Ba2 La1 O6 Ru1 [P-1], under 4 GPa pressure
functional: PBEsol
remark: not the ground state
cell volume per atom: 14.9 Å³ per atom
experimental value: Ba2 La1 O6 Ru1 (P-1) at ambient pressure: volume = 15.59 Å³/atom (diffraction)